Simulation summary

Sn4Ag3Ni5Zr4 [P-43m] / optB88-vdW / density of electronic states g(E) within roughly 0.4 eV on either side of the Fermi level: 0.382 states/eV per atom
Ba4CuAgAu2O8 [I4/mmm] / r2SCAN / density of electronic states g(E) within roughly 0.4 eV on either side of the Fermi level: 0.618 states/eV per atom
HfZrNb2Ga2 [P4/nmm] / MS2 / density of electronic states g(E) within roughly 0.4 eV on either side of the Fermi level: 0.762 states/eV per atom
MoW2NbS8 [P3m1], ε_[1-100] = -2.4%, uniaxial / r2SCAN / density of electronic states g(E) within roughly 0.4 eV on either side of the Fermi level: 0.194 states/eV per atom
Sn4Au5AgSb4 [P-1] / SOGGA / density of electronic states g(E) within roughly 0.4 eV on either side of the Fermi level: 0.389 states/eV per atom
C12H16Cl2AuN4O2 [P-1], pressure: 4 GPa / HSE06+D3(BJ) (remark: doubtful: the average over energy may be far from the value at the Fermi level itself, and can even change the other way) / density of electronic states g(E) within roughly 0.4 eV on either side of the Fermi level: 0.060 states/eV per atom
YSc3N2 [P63/mmc] / MVS / density of electronic states g(E) within roughly 0.4 eV on either side of the Fermi level: 0.702 states/eV per atom
IrY4Te3 [I4/mmm] / PBEsol / density of electronic states g(E) within roughly 0.4 eV on either side of the Fermi level: 0.739 states/eV per atom / relative energy vs. Cmmm ordering: 167.7 meV/atom
Mn2LaSr2O7 [I4mm], ferromagnetic (100) planes stacked antiferromagnetically / PBEsol / density of electronic states g(E) within roughly 0.4 eV on either side of the Fermi level: 0.141 states/eV per atom / maximum local spin moment: 3.116 Bohr magnetons / E − EFM (FM-initialized reference): 2.15 meV per Mn atom [experimental value: Mn2LaSr2O7 (bilayer Ruddlesden-Popper, tetragonal, type-A AFM, I4/mmm): ordered moment = 2.63 μB (for Mn, 20 K, single crystal neutron diffraction)]
AgMg5 [I4/mcm], on the lattice of AgIn5 / HSE06 / density of electronic states g(E) within roughly 0.4 eV on either side of the Fermi level: 0.362 states/eV per atom
MnPt3Ni12 [P4/mmm] / HISS (remark: doubtful: the run may have ended in a false, metastable or unconverged electronic or spin state) / density of electronic states g(E) within roughly 0.4 eV on either side of the Fermi level: 0.264 states/eV per atom / DOS spin polarization near EF: -17.66 % / maximum local spin moment: 4.084 Bohr magnetons
Fe2Ru2Pt4Ni5 [Cm] / r2SCAN / density of electronic states g(E) within roughly 0.4 eV on either side of the Fermi level: 0.869 states/eV per atom / DOS spin polarization near EF: -32.78 % / maximum local spin moment: 3.307 Bohr magnetons
VCsAs2S7 [C2] / PBEsol / density of electronic states g(E) within roughly 0.4 eV on either side of the Fermi level: 0.329 states/eV per atom / DOS spin polarization near EF: 43.81 % / maximum local spin moment: 1.356 Bohr magnetons
δ-MoN [P63mc] / r2SCAN / density of electronic states g(E) within roughly 0.4 eV on either side of the Fermi level: 0.365 states/eV per atom
ZnIn5 [Pmma], using the Mg5Zn cell parameters / r2SCAN / density of electronic states g(E) within roughly 0.4 eV on either side of the Fermi level: 0.425 states/eV per atom
Zr5HfC6 [C2/m], +0.75% equibiaxial strain in (100) / r2SCAN / density of electronic states g(E) within roughly 0.4 eV on either side of the Fermi level: 0.140 states/eV per atom / E(ε) − E(0): 2.287 meV/atom / mean in-plane stress (negative in compression): 3.795 GPa
CoMgO2 [P4/mmm] / TM (remark: not the ground state) / density of electronic states g(E) within roughly 0.4 eV on either side of the Fermi level: 0.533 states/eV per atom / DOS spin polarization near EF: -41.83 % / maximum local spin moment: 2.170 Bohr magnetons
Ni3Cr3Ca2SrP6 [F222], pressure: 9 GPa / r2SCAN / density of electronic states g(E) within roughly 0.4 eV on either side of the Fermi level: 0.526 states/eV per atom
Sn2InAg8 [C2/m] / TM / density of electronic states g(E) within roughly 0.4 eV on either side of the Fermi level: 0.294 states/eV per atom
ordered NbMo2.5W2.5 [P2/c], -0.5% equibiaxial strain in (001) / r²SCAN+SOC / density of electronic states g(E) within roughly 0.4 eV on either side of the Fermi level: 0.448 states/eV per atom
Ni2Y7TeSe [Imm2], ε_[001] = +0.5%, uniaxial / PBEsol (remark: doubtful: the average over energy may be far from the value at the Fermi level itself, and can even change the other way) / density of electronic states g(E) within roughly 0.4 eV on either side of the Fermi level: 0.917 states/eV per atom
Mn5B2 [C2/c] / vdW-DF / density of electronic states g(E) within roughly 0.4 eV on either side of the Fermi level: 1.054 states/eV per atom / DOS spin polarization near EF: 8.91 % / maximum local spin moment: 1.244 Bohr magnetons
Al5Ru6W [Cmmm] / PBEsol / density of electronic states g(E) within roughly 0.4 eV on either side of the Fermi level: 0.533 states/eV per atom / polycrystalline shear modulus in the Voigt-Reuss-Hill approximation: 123.3 GPa / isotropic Young's modulus in the Voigt–Reuss–Hill (VRH) scheme: 315.9 GPa / ν (Hill average): 0.281 / longitudinal sound velocity vl (polycrystalline): 6.514 km/s / transverse acoustic velocity vT in polycrystalline form: 3.597 km/s
PtCu15 [P-6m2] / LDA / density of electronic states g(E) within roughly 0.4 eV on either side of the Fermi level: 0.351 states/eV per atom
VTi2Si3C6 [P3m1], +2% uniaxial strain along [11-20] / PBEsol / density of electronic states g(E) within roughly 0.4 eV on either side of the Fermi level: 0.317 states/eV per atom / E(ε) − E(0): 3.985 meV/atom / stress along the uniaxial loading direction (positive for tension): 5.604 GPa
In9CuAg2 [C2/m] / HISS+SOC / density of electronic states g(E) within roughly 0.4 eV on either side of the Fermi level: 0.302 states/eV per atom
Sn7Ge4C [P3m1] / HSE06 / density of electronic states g(E) within roughly 0.4 eV on either side of the Fermi level: 0.131 states/eV per atom
ReMoS2Te2 [Cm] / rVV10 / density of electronic states g(E) within roughly 0.4 eV on either side of the Fermi level: 0.303 states/eV per atom / polycrystalline shear modulus in the Voigt-Reuss-Hill approximation: 27.78 GPa / isotropic Young's modulus in the Voigt–Reuss–Hill (VRH) scheme: 69.95 GPa / ν (Hill average): 0.259
Li4Ga4Se7Te [P3m1] / r²SCAN+D3(BJ) / density of electronic states g(E) within roughly 0.4 eV on either side of the Fermi level: 0.333 states/eV per atom
Rb2LiNiF6 [Fm-3m], spins ferromagnetic / AM05 / density of electronic states g(E) within roughly 0.4 eV on either side of the Fermi level: 0.316 states/eV per atom / DOS spin polarization near EF: 67.04 % / maximum local spin moment: 0.779 Bohr magnetons
Sb7AlN4P4 [P3m1], on the lattice of In7AlN4P4 / r2SCAN / density of electronic states g(E) within roughly 0.4 eV on either side of the Fermi level: 0.326 states/eV per atom
CuIn4O7 [C2/m], pressure: 8 GPa / HSE06 / density of electronic states g(E) within roughly 0.4 eV on either side of the Fermi level: 0.046 states/eV per atom